Simulation summary

crystal; space group; functional; result; experiment
brannerite-type V2MgO6; C2/m; r2SCAN, of the electrons alone, at long wavelengths; "n_max − n_min 0.381; refractive index n 2.162"; -
Zn2TeS; Cm; derived from AMSET without the carriers' screening of phonons (r2SCAN's bands fitted to HSE06's, with spin-orbit coupling), and from the phonons' Boltzmann equation (r2SCAN+rVV10); figure of merit zT at 600 K and optimal hole doping, with κ_l scaled from its 300 K value 0.128; -
In2Ti2O7; C2/m; hybrid DFT (HSE06); "computed lowest direct bandgap 4.86 eV; computed band gap with SOC 4.86 eV"; -
beta-Be3N2; -; r2SCANh; computed electronic band gap 4.74 eV; Be3N2 (Ia-3): band gap = 3.8 eV (film, ellipsometry)
Ga2NiHf6; P-62m; DFT (r2SCAN); mean atomic volume 19.2 Å^3/atom; -
AlVMoO7; Pnma; r2SCAN+U; net spin moment 0.00 μB per atom; -
RhNbP; Pnma; DFT (r2SCAN); formation energy from the elements -0.97 eV/atom; -
kyawthuite (BiSbO4); -; AMSET without the carriers' screening of phonons (r2SCAN's bands fitted to HSE06's, with spin-orbit coupling); "POP share of the total electron scattering rate at 900 K (pure crystal) 91 %; best-to-worst-axis S²σ ratio at 900 K from AMSET, at the electron concentration that maximizes the best-axis S²σ 9.4; n-type PF_max at 900 K (AMSET, best axis) 5.7 μW/(cm K²); n-type electrical conductivity from AMSET at a carrier density of 10¹⁹ cm⁻³ and T = 900 K 4 S/cm; AMSET-calculated mobility at 900 K for an electron concentration of 10¹⁹ cm⁻³ 3 cm²/(V s)"; -